DFT results

SrMnS3 (P63mc, hexagonal) was studied in MACE-MPA-0 (machine-learned potential) (remark: without LO-TO splitting), where its top zone-centre optical mode equals 316 cm-1.
ZrGe2SiS8 (C2/m, monoclinic) was studied in SevenNet-0 (machine-learned potential) (remark: doubtful: it relaxed to a cell whose proportions differ from the given one's by over 8%; without LO-TO splitting), where its top zone-centre optical mode equals 406 cm-1.
MgAl3 (Cmmm, orthorhombic) (ε_biax = -1.5% in the (001) plane) was studied in MEAM (force field) (remark: without LO-TO splitting), where its top zone-centre optical mode equals 339 cm-1.
LiBaP (P-62m, hexagonal) (+2.4% biaxial strain in (0001), no Poisson relaxation) was studied in MACE-MPA-0 (machine-learned potential) (remark: without LO-TO splitting), where its top zone-centre optical mode equals 252 cm-1.
Na3As (P63/mmc, hexagonal) was studied in PBEsol (remark: without LO-TO splitting), where its top zone-centre optical mode equals 214 cm-1.
Within SevenNet-0+D3(BJ) (machine-learned potential), SnO2 (I41/amd) (on the lattice of TiO2) (remark: without LO-TO splitting) is found to have a top zone-centre optical mode of 970 cm-1. In experiments on unstrained SnO2 (rutile, P42/mnm), the highest zone-centre phonon is 779.5 cm⁻¹ (powder, 80 K, Raman spectroscopy).
Within PBEsol, rock-salt SnSe (Fm-3m, cubic) (+1.5% uniaxial deformation along [001], cell otherwise fixed) (remark: without LO-TO splitting) is found to have a top zone-centre optical mode of 35 cm-1.
Al8C3Si3 (C2/m) was studied in PET-OMat-S (machine-learned potential) (remark: without LO-TO splitting), where its top zone-centre optical mode equals 715 cm-1.
Within r2SCAN, an atomically thin sheet of BiI3 (remark: without LO-TO splitting) is found to have a top zone-centre optical mode of 148 cm-1.
ZrRu3C (Pm-3m, cubic) (at a pressure of 6 GPa) was studied in PET-OMat-S (machine-learned potential) (remark: without LO-TO splitting), where its top zone-centre optical mode equals 542 cm-1.
Ru2CoNiSi8 (R3m, rhombohedral) was studied in PET-OMat-S (machine-learned potential) (remark: without LO-TO splitting), where its top zone-centre optical mode equals 357 cm-1.
InAs (uniaxial strain ∥ [111]: -1%) was studied in PBEsol (remark: without LO-TO splitting), where its top zone-centre optical mode equals 212 cm-1. When unstrained InAs (F-43m) is measured, the highest zone-centre phonon is 217 cm⁻¹ (at room temperature, by Raman scattering).